First-principles data

## Mn4P2O9 (Pnma)
r²SCAN results
density: 3.675 g/cm³
mean distance to the nearest neighbour: 1.693 Å
lattice constant a: 8.786 Å
lattice constant b: 6.428 Å
lattice constant c: 13.62 Å
mean distance from the Mn site to its 5 nearest neighbours: 2.136 Å

## CrPt2 (Cm)
PBEsol results
remark: doubtful
volume: 14.2 Å³/atom

## MnGe2 (I4/mmm)
PBEsol results
density of states within about 0.2 eV of the Fermi level: 0.411 states/eV per atom
mean Fermi velocity: 3.636 10⁵ m/s
spin polarisation near the Fermi level: 66.60 %
shear modulus (Hill average): 91.31 GPa
Young's modulus (Hill average): 227.8 GPa
elastic constant C11: 238.6 GPa

## PtTe (P63/mmc)
SevenNet-0 (machine-learned potential) results
volume: 22.3 Å³/atom
experiment: volume 19.93 Å³/atom (diffraction)

## BaNi3 (R-3m)
WC results
density of states within about 0.2 eV of the Fermi level: 0.953 states/eV per atom
mean Fermi velocity: 2.714 10⁵ m/s

## BaAg2PbSi (I4mm)
HSE06 results
density of states within about 0.2 eV of the Fermi level: 0.312 states/eV per atom

## Sc2In3BN6 (P3m1)
r²SCAN results
mean electron effective mass: 0.37 m_e

## CsCdAs3O6 (R3)
MACE-MPA-0 (machine-learned potential) results
bulk modulus: 21 GPa

## Pt3Si4 (C2/m)
r²SCAN results
formation energy: -0.54 eV/atom

## ordered Cs1.5Rb0.5IrClBr5 (Pmm2), at 2 GPa
PBEsol results
remark: doubtful: the smearing may have much effect on the result
spin polarisation near the Fermi level: -21.89 %
largest spin moment on one atom: 0.499 μB

## Mg4Zr4NiPd7 (Cm)
SevenNet-0 (machine-learned potential) results
lowest optical phonon at the zone centre (negative if imaginary): 47.94 cm⁻¹

## Zr3Ir2PdZnIn2 (Amm2)
MACE-MPA-0 (machine-learned potential) results
lowest optical phonon at the zone centre (negative if imaginary): 69.83 cm⁻¹

## Mo3VSe8 (Imm2)
MS0 results
density of states within about 0.4 eV of the Fermi level: 0.325 states/eV per atom

## Ti3Se4 (C2/m)
PBEsol results
volume: 18.7 Å³/atom

## ordered Co2HfSi1.5Ge0.5 (Amm2)
HSE06 results
theoretical band gap: 0.00 eV

## Ca2NiAu3Ga4 (P-4m2), +1.2% biaxial strain in the (100) plane
HSE06 results
volume: 19.7 Å³/atom

## TiFe6Ge4Si2 (P6/mmm), +3% uniaxial strain along [1-100]
HSE06 results
remark: doubtful: the run may have ended in a false, metastable or unconverged electronic or spin state
density of states within about 0.4 eV of the Fermi level: 0.310 states/eV per atom
largest spin moment on one atom: 2.695 μB

## CsRbMnCl4Br2 (I-4m2)
r²SCAN results
formation energy: -1.67 eV/atom

## In4NPBi2 (P3m1)
PET-MAD-S 1.6 (machine-learned potential) results
elastic constant C11: 37.06 GPa
elastic constant C12: 27.15 GPa
elastic constant C13: 15.08 GPa
elastic constant C33: 54.80 GPa
elastic constant C44: -3.83 GPa

## CdSb2S4 (R-3m)
rev-vdW-DF2 results
mean electron effective mass: 0.21 m_e

## MnCoAl2 (P4/mmm)
HLE17 results
net magnetic moment: 0.89 μB/atom

## ordered HfFeIrIn0.5Ga0.5 (P-4m2), on the lattice of Hf2Fe2Ir2AlGa
PBEsol results
reflectance at 589 nm: 51.74 %
refractive index at 589 nm: 4.245
extinction coefficient at 589 nm: 2.770
refractive index at 193 nm: 1.861
extinction coefficient at 193 nm: 2.430

## tetragonal SrCuO2
optB88-vdW results
density of states within about 0.2 eV of the Fermi level: 0.186 states/eV per atom
mean Fermi velocity: 6.559 10⁵ m/s
shear modulus (Hill average): 68.00 GPa
Young's modulus (Hill average): 169.9 GPa
elastic constant C11: 241.3 GPa
elastic constant C12: 116.9 GPa

## Ag3PTe4 (P-43m)
r²SCAN results
density: 5.862 g/cm³
mean distance to the nearest neighbour: 2.630 Å
lattice constant a: 6.258 Å
mean distance from the Te site to its first shell of neighbours: 2.547 Å